DFT results

Ca38Mn7Bi15N15 (No. 12); r²SCAN+rVV10; shear modulus 53.2 GPa; Young's modulus 126 GPa
Ti3Pt5 (No. 38); r²SCAN; density 15.19 g/cm³; cohesive energy 6.24 eV/atom; states at Fermi level 0.556 per eV per atom
Ga5C (No. 119); r²SCAN; net moment 0.00 μB/atom
SrAg3GaSe4 (No. 62); r²SCAN; volume 25.5 Å³/atom
CoGe (No. 62); r²SCAN; density 8.37 g/cm³; cohesive energy 4.41 eV/atom; vs measured: CoGe (Ni3Sn4 type, C2/m): density = 8.24 g/cm³ (pycnometric)
Cu13CrGe3S16 colusite; r²SCAN; volume 17.6 Å³/atom; vs measured: volume = 17.80 Å³/atom (293 K, diffraction)
HfTiMn4 (R3m), (11-20) surface; r²SCAN; surface energy 1.98 J/m2
Zr5FeAu2 (Cmcm); r²SCAN; largest atomic moment 2.29 μB; magnetisation 0.00 T; size of the spin polarisation at Fermi level 0.00 %; lead of parallel spins over the best other order -6 meV per magnetic atom
Ga2Sb2Se3 (No. 160); r²SCAN+D4; volume 27.1 Å³/atom
CrO (No. 131); r²SCAN+U; shear modulus 39 GPa; Young's modulus 109 GPa
ScIn3O6 (Pcca); r²SCAN; calculated least direct gap 2.25 eV
Ca3N2 (R32); DD-RSH-CAM; calculated excess of the least direct gap over the band gap by DD-RSH-CAM 0.40 eV
Co3B2 (No. 58); r²SCAN; volume 8.3 Å³/atom
NaFeSiBO6 (No. 4); HSE; calculated least direct gap 1.32 eV
Fe4Rh3Pd (No. 229); r²SCAN; shear modulus 52 GPa
NaMnC (No. 129); r²SCAN; shear modulus 47 GPa; Young's modulus 116 GPa
Mn7F12 (No. 148); HSE; net moment 0.00 μB/atom
CrWF7 (No. 2); r²SCAN+U+rVV10; density 5.28 g/cm³; energy above competing phases 25 meV/atom
InRuO4 (No. 109); r²SCAN; net moment 0.00 μB/atom
Cs3BaI5 (No. 8); r²SCAN; net moment 0.00 μB/atom
CoRhSi (No. 62), (210) surface plane; r²SCAN; work function 4.86 eV
MnCu3Al4 (R-3m); r²SCAN; shear modulus 63 GPa; Young's modulus 158 GPa
LiAlO2 (No. 122); r²SCANh; calculated band gap 6.86 eV
LaAlO3 (No. 11); r²SCAN; energy of formation -3.52 eV/atom; vs measured: LaAlO3 (perovskite, R-3c): formation enthalpy = -1801.6 kJ/mol (298 K)